{"formula": "orthorhombic Li3MoO4 (012) surface", "sg": "Pmmn, orthorhombic", "xc": "r2SCAN meta-GGA", "surface energy [J/m²]": 0.48}
{"formula": "Ti2V2O7", "sg": "P-1", "xc": "r2SCAN+U", "shear modulus [GPa]": 93, "Young's modulus [GPa]": 242}
{"formula": "orthorhombic FeCoSi", "sg": "Pnma, orthorhombic", "xc": "DFT (PBEsol)", "density [g/cm³]": 7.66, "energy above competing phases [meV/atom]": 59}
{"formula": "rhombohedral CdAl4P4Se", "sg": "R3m, rhombohedral", "xc": "HSE06 hybrid DFT", "calculated band gap [eV]": 2.26}
{"formula": "cubic Dy4NiAl (331) surface", "sg": "F-43m, cubic", "case": "spin-unpolarized", "xc": "r2SCAN meta-GGA", "surface energy [J/m²]": 1.26}
{"formula": "trigonal ZrTa2C3", "sg": "P-3m1, trigonal", "xc": "revTPSS", "volume [Å³ per atom]": 11.6}
{"formula": "Sc3Sb2S", "sg": "P-3m1", "xc": "derived from ABINIT (r2SCAN) and from the RPA on formation and cohesion (on r2SCAN's orbitals)", "disagreement between the RPA's formation energy and the functional's [eV per atom]": 0.062}
{"formula": "rock salt BaO", "sg": "Fm-3m, cubic", "xc": "diffusion Monte Carlo on cohesion (with LDA's fixed nodes)", "cohesive energy by diffusion Monte Carlo [eV per atom]": 5.10, "measured": "cohesive energy 235 kcal/mol (rock salt)"}
{"formula": "cubic HfMn", "sg": "Pm-3m, cubic", "xc": "r2SCAN meta-GGA", "density [g/cm³]": 10.86, "energy above competing phases [meV/atom]": 142, "cohesive energy [eV/atom]": 4.80, "states at Fermi level [per eV per atom]": 1.65}
{"formula": "ZrCuIn", "sg": "F-43m", "xc": "r2SCAN meta-GGA", "volume [Å³ per atom]": 19.9}
{"formula": "tetragonal Co9Ge4B2 (321) surface", "sg": "I-42m, tetragonal", "xc": "r2SCAN meta-GGA", "surface energy [J/m²]": 1.89}
{"formula": "orthorhombic W3NiB3 (130) surface", "sg": "Cmcm, orthorhombic", "case": "spin-unpolarized", "xc": "r2SCAN meta-GGA", "work function [eV]": 4.97}
{"formula": "monoclinic Mg3Ni7As4", "sg": "C2/m, monoclinic", "xc": "r2SCAN meta-GGA", "formation energy [eV per atom]": -0.37}
{"formula": "Sr3SbBO3", "sg": "P63/mmc", "xc": "r2SCAN meta-GGA", "density [g/cm³]": 4.35, "energy above competing phases [meV/atom]": -56, "cohesive energy [eV/atom]": 5.42}
{"formula": "Ag2MnGeS4", "sg": "I-4", "xc": "HSE06 hybrid DFT", "calculated band gap [eV]": 2.34}
{"formula": "TiRh8", "sg": "I4/mmm", "xc": "r2SCAN meta-GGA", "shear modulus [GPa]": 142, "Young's modulus [GPa]": 361}
{"formula": "tetragonal ordered CuTe0.5S0.5", "sg": "P-4m2, tetragonal", "xc": "r2SCAN meta-GGA", "net magnetic moment [μB per atom]": 0.00}
{"formula": "AgGaTeS", "sg": "Cc", "xc": "HSE06 hybrid DFT", "calculated band gap [eV]": 1.63}
{"formula": "ZnCN2", "sg": "I-42d", "xc": "r2SCAN meta-GGA", "net magnetic moment [μB per atom]": 0.00}
{"formula": "tetragonal Ba3Fe2O6", "sg": "I4/mmm, tetragonal", "xc": "the RPA on the spins' coupling (on r2SCAN+U's orbitals)", "lead of parallel spins by the RPA [meV per magnetic atom]": -154}
{"formula": "tetragonal V8Co (310) surface", "sg": "I4/mmm, tetragonal", "xc": "r2SCAN meta-GGA", "work function [eV]": 3.66}
{"formula": "orthorhombic BaLu2Te4 (101) surface", "sg": "Pnma, orthorhombic", "xc": "r2SCAN meta-GGA", "surface energy [J/m²]": 0.60}
{"formula": "tetragonal Hg2GeSe4", "sg": "I-4, tetragonal", "xc": "r2SCAN+rVV10", "shear modulus [GPa]": 18, "Young's modulus [GPa]": 47}
{"formula": "barylite-1O (BaBe2Si2O7)", "xc": "diffusion Monte Carlo on cohesion (with LDA's fixed nodes, against r2SCAN)", "correction by diffusion Monte Carlo to the cohesive energy [eV per atom]": -0.07}
{"formula": "monoclinic AlTaO4", "sg": "C2/m, monoclinic", "xc": "G0W0 with the Bethe-Salpeter equation (from r2SCAN)", "remark": "estimated for the indirect exciton, with the direct one at 5.70 eV", "calculated optical gap by G0W0 and the Bethe-Salpeter equation [eV]": 5.39}
{"formula": "tetragonal ScOs2Si2 (001) surface", "sg": "I4/mmm, tetragonal", "xc": "r2SCAN meta-GGA", "surface energy [J/m²]": 1.54}
{"formula": "PrCoGe2", "sg": "Cmcm", "xc": "r2SCAN+rVV10", "volume [Å³ per atom]": 18.6}
{"formula": "orthorhombic Cs5AsS4F2", "sg": "Amm2, orthorhombic", "xc": "diffusion Monte Carlo on cohesion (with LDA's fixed nodes, against r2SCAN+rVV10)", "correction by diffusion Monte Carlo to the cohesive energy [eV per atom]": -0.09}
{"formula": "KMgBi", "sg": "P4/nmm", "xc": "HSE06 hybrid DFT", "calculated band gap [eV]": 0.98, "measured": "band gap 0.02 eV (single crystal, 5.2 K, scanning tunnelling spectroscopy)"}
{"formula": "monoclinic Ca2ScRuO6", "sg": "P21/c, monoclinic", "xc": "r2SCAN meta-GGA", "shear modulus [GPa]": 91, "Young's modulus [GPa]": 231}
{"formula": "trigonal Ti3NbAu2C2", "sg": "P3m1, trigonal", "xc": "r2SCAN meta-GGA", "net magnetic moment [μB per atom]": 0.00}
{"formula": "YIr3", "sg": "R-3m", "xc": "the RPA on formation and cohesion (on r2SCAN's orbitals)", "cohesive energy by the RPA [eV per atom]": 7.11, "formation energy by the RPA [eV per atom]": -0.612}